## Si3C5 in P-43m, -1.5% biaxial strain in the (001) plane
GGA-PBE results
remark: without LO-TO splitting
highest Γ-point phonon frequency: 907 cm-1

## Ta3MoVC5 in R3m, +0.5% biaxial strain in the (11-20) plane
GGA-PBE results
calculated band gap Eg: 0.00 eV

## SrAl2ZrO6 in P4/mmm
GW (G0W0 from PBEsol) results
calculated Eg^dir: 3.946 eV

## CdZnSc4O8 in F-43m
MACE-MPA-0 (machine-learned potential) results
isotropic aggregate VP: 7.005 km/s
vt (polycrystal): 3.588 km/s
elastic-constant Debye temperature TD: 511.9 K

## Al4ZnMgO8 in F-43m
r²SCAN results
directional harmonic mean hole mass ⟨1/mh*⟩⁻¹: 1.121 m₀

## CaFe2HfO6 in R32
GGA-PBE results
total magnetic moment per atom: 0.59 Bohr magnetons per atom

## WMoSe2Te2 in P-6m2
GGA-PBE results
remark: doubtful
conduction-band effective mass: 0.43 m₀

## SnPtAlLi in F-43m
LDA results
density of electronic states g(E) within roughly 0.2 eV on either side of the Fermi level: 0.240 states/eV per atom
average Fermi velocity: 6.818 10⁵ m/s
G_VRH: 20.57 GPa
VRH-averaged elastic modulus E: 58.20 GPa
elastic modulus C11: 127.2 GPa
elastic modulus C12: 107.1 GPa

## SiC in P-6m2
LDA results
remark: doubtful: it includes the strain energy of another functional's geometry
energy relative to zinc blende: 1281 meV atom⁻¹

## Zn2SeTe in R3m
GGA-PBEsol results
cell volume per atom: 25.2 Å^3/atom

## rhombohedral TiBaO3
GGA-PBE results
density: 5.720 g/cc
average nearest-neighbor distance ⟨dNN⟩: 2.058 Å
unit-cell edge length a: 5.748 Å
c-axis length: 7.097 Å
shortest interatomic distance involving Ti: 1.872 Å
experiment: a = 5.654, c = 6.954 Å (diffraction); TiBaO3 (phase II): density = 6.02 g/cm³ (calculated density, as from X-ray cell)

## Cu2SSe in P3m1, +0.75% biaxial strain in the (0001) plane
PET-OMat-S (machine-learned potential) results
strain energy Es: 1.167 meV atom⁻¹
mean in-plane stress (negative in compression): 1.326 GPa

## MoW2Ta in F-43m
r²SCAN results
E_form: -0.11 eV atom⁻¹

## In4AlGaS6, sheet, on the lattice of In4AlGaSe6
GGA-PBE results
remark: doubtful
electron affinity χ: 4.77 eV

## ZnHgS2 in P63mc, +2.4% uniaxial strain along [11-20], other dimensions held
MACE-MPA-0+D3(BJ) (machine-learned potential) results
strain energy Es: 3.497 meV atom⁻¹
stress along the uniaxial loading direction (positive for tension): 2.022 GPa

## TiTaN2 in P-6, +0.75% biaxial strain in the (0001) plane
GGA-PBEsol results
(0001) out-of-plane strain: -0.322 %

## Al5Cu3Co2 in P4/mmm
r²SCAN results
maximum local spin moment: 0.696 μ_B

## AuBr in P42/ncm
vdW-DF-C09 results
cell volume per atom: 26.4 Å^3/atom
experiment: volume = 28.02 Å³/atom (diffraction)

## Y2NAs in P3m1
LDA results
calculated band gap Eg: 1.07 eV

## Al3B5N8 in Pmm2, at 0.5 GPa
HSE06@PBE results
calculated Eg^dir: 4.878 eV

## VSe in P63/mmc
GGA-PBE results
remark: not the ground state; doubtful
unscreened plasma energy in the basal plane: 2.114 eV
(ρλ)_ab: 39.01 10⁻¹⁶ Ω m²

## Cu6SnGe in Pmm2, +2% uniaxial strain along [001]
GGA-PBE results
longest Cu bond length in the first coordination shell: 2.958 Å
avg. transverse strain εT: -0.753 %

## BaGeO3 in R32
r²SCAN+rVV10 results
cell volume per atom: 13.9 Å^3/atom

## GeSi7 in R3m, -0.75% biaxial strain in the (0001) plane
GGA-PBEsol results
(0001) out-of-plane strain: 0.344 %

## PdNiGe2 in Pmn21, -0.8% biaxial strain in the (010) plane
GGA-PBE results
cell volume per atom: 15.1 Å^3/atom

## NiPtSi in F-43m
LDA results
cell volume per atom: 14.0 Å^3/atom

## Zn3MgO4 in Pmm2, -3% biaxial strain in the (001) plane
GGA-PBEsol results
cell volume per atom: 11.6 Å^3/atom

## β-quartz SiO2, -1% biaxial strain in the (0001) plane
GGA-PBEsol results
cell volume per atom: 13.7 Å^3/atom
experiment: unstrained SiO2 (P6222): volume = 13.23 Å³/atom (diffraction)

## Ti2SnO6 in C2
PET-OMat-S (machine-learned potential) results
cell volume per atom: 20.0 Å^3/atom

## MnSi in P213, on the lattice of MnGe
r²SCAN+rVV10 results
density of electronic states g(E) within roughly 0.2 eV on either side of the Fermi level: 0.440 states/eV per atom
DOS spin polarization near EF: -14.99 %
maximum local spin moment: 2.601 μ_B
experiment: unstrained MnSi (B20, P213): ordered moment = 0.4 μB (for Mn, approximate, low-temperature helical phase)

## Zr3CN in R3c, +3% biaxial strain in the (0001) plane
PET-OMat-S (machine-learned potential) results
cell volume per atom: 15.6 Å^3/atom

## VFeS2F2 in Pmm2
rev-vdW-DF2 results
E_form: -1.41 eV atom⁻¹